PBE gives YNiGe$_3$ (Cmmm) an atomic volume of 18 A^3/atom.
PET-OMat-S (machine-learned potential) predicts that Mg3InAlO6 (R3m) (at 10 GPa) has an atomic volume of 11 A^3/atom.
EAM (force field) predicts that C15 ZrFe$_2$ (-2.25% uniaxial strain parallel to [110]) has an atomic volume of 14 A^3/atom. In the lab, unstrained ZrFe2 (Fd-3m) shows a volume of 14.83 Å³/atom (diffraction).
PBEsol gives HfTiV2N4 (P2/m) (+2% biaxial strain in the (001) plane) an atomic volume of 10 A^3/atom.
SevenNet-0+D3(BJ) (machine-learned potential) predicts that CdZnTe$_2$ (R3m) has an atomic volume of 31 A^3/atom.
PET-OMAD-S (machine-learned potential) predicts that InAl$_5$N$_3$P$_3$ (P3m1) has an atomic volume of 16 A^3/atom.
PBEsol gives Cs2PbSnI6 (P4/m) (-1.2% biaxial strain in the (001) plane) an atomic volume of 45 A^3/atom.
PBE gives CuAu-I ordered InGaAs$_2$ an atomic volume of 27 A^3/atom.